First-principles data

According to HSE06 hybrid DFT, VF5 (vanadium(V) fluoride) in No. 161 has a theoretical minimum direct band gap of 4.85 eV.

At the r2SCANh level, Li4AuTa7O22 in No. 148 shows a theoretical minimum direct band gap of 3.08 eV, a theoretical band gap with SOC of 3.06 eV, a ρ of 7.64 g cm⁻³ and a formation energy ΔEcp relative to the most competing phases of 79 meV/atom.

According to HSE06 hybrid DFT, NaY2CuO4 in No. 164 has a theoretical minimum direct band gap of 4.33 eV, a theoretical band gap with SOC of 4.15 eV, a ρ of 4.69 g cm⁻³ and a formation energy ΔEcp relative to the most competing phases of 17 meV/atom.

At the HSE06 hybrid DFT level, CsYTa2O7 in No. 26 shows a theoretical minimum direct band gap of 4.97 eV, a theoretical band gap with SOC of 4.88 eV, a ρ of 7.01 g cm⁻³ and a formation energy ΔEcp relative to the most competing phases of 26 meV/atom.

According to HSE06 hybrid DFT, K2Na2TlHg2VSe6S2 in No. 3 has a theoretical minimum direct band gap of 2.06 eV.

At the HSE06 hybrid DFT level, HfTiO4 (hafnium titanate) in No. 18 shows a theoretical minimum direct band gap of 4.38 eV, a ρ of 7.19 g cm⁻³ and a formation energy ΔEcp relative to the most competing phases of 56 meV/atom. When HfTiO4 (Pbcn) is measured, the density is 7.21 g/cm³.

According to HSE06 hybrid DFT, LaInS2 in No. 166 has a theoretical minimum direct band gap of 2.73 eV, a ρ of 4.54 g cm⁻³ and a formation energy ΔEcp relative to the most competing phases of 115 meV/atom.

At the HSE06 hybrid DFT level, SnGe4O9 in No. 5 shows a theoretical minimum direct band gap of 4.79 eV and a theoretical band gap with SOC of 4.63 eV.

According to HSE06 hybrid DFT, double perovskite Ba2YBiO6 in No. 225 has a theoretical minimum direct band gap of 4.05 eV, a theoretical band gap with SOC of 4.09 eV, a ρ of 7.04 g cm⁻³ and a formation energy ΔEcp relative to the most competing phases of 7 meV/atom.

According to rev-vdW-DF2, Bi2Se3 (dibismuth triselenide) in No. 15 has a theoretical minimum direct band gap of 0.06 eV. Experimentally, Bi2Se3 (rhombohedral alpha, R-3m) has a band gap of 0.35 eV.

At the HSE06 hybrid DFT level, foordite tin niobate shows a theoretical minimum direct band gap of 2.57 eV and a theoretical band gap with SOC of 2.45 eV. Experiment gives SnNb2O6 (C2/c) a band gap of 2.4 eV.

At the HSE06 hybrid DFT level, Ba11Sb4Te5 in No. 9 shows a theoretical minimum direct band gap of 1.75 eV and a theoretical band gap with SOC of 1.57 eV.

According to HSE06 hybrid DFT, BiAlTeO6 in P312 has a theoretical minimum direct band gap of 4.01 eV.

According to HSE06 hybrid DFT, CdGa2Se4 in R3 has a theoretical minimum direct band gap of 2.36 eV and a theoretical band gap with SOC of 2.24 eV. Experiment gives CdGa2Se4 (I-4) a smallest direct gap of 2.5 eV (photoconductivity) and a band gap of 2.43 eV.

At the HSE06 hybrid DFT level, MgAl28O42 in No. 143 shows a theoretical minimum direct band gap of 4.44 eV.

According to r2SCAN+rVV10, Zn2InGaAs2Te2 in No. 6 has a theoretical minimum direct band gap of 0.89 eV.

At the HSE06 hybrid DFT level, GeSi3 in R-3m shows a theoretical minimum direct band gap of 1.85 eV and a theoretical band gap with SOC of 1.00 eV.

At the r2SCAN meta-GGA level, CsPaAs2 in No. 194 shows a theoretical minimum direct band gap of 1.40 eV.

According to HSE06 hybrid DFT, Zn4(O2)(SeO4)3 in I-4 has a theoretical minimum direct band gap of 4.03 eV, a theoretical band gap with SOC of 3.98 eV, a ρ of 3.41 g cm⁻³ and a formation energy ΔEcp relative to the most competing phases of 103 meV/atom.

According to HSE06 hybrid DFT, ZnGaPS in No. 31 has a theoretical minimum direct band gap of 2.85 eV and a theoretical band gap with SOC of 2.84 eV.

According to HSE06 hybrid DFT, Lu2CrO6 in No. 19 has a theoretical minimum direct band gap of 2.10 eV.

According to r2SCAN+U, SrNi2V2O8 in No. 148 has a theoretical minimum direct band gap of 3.14 eV and a theoretical band gap with SOC of 3.14 eV.

According to HSE06 hybrid DFT, Gd2UO6 in No. 164 has a theoretical minimum direct band gap of 3.45 eV.

According to HSE06 hybrid DFT, Mg4As2O in No. 148 has a theoretical minimum direct band gap of 1.66 eV and a theoretical band gap with SOC of 1.43 eV.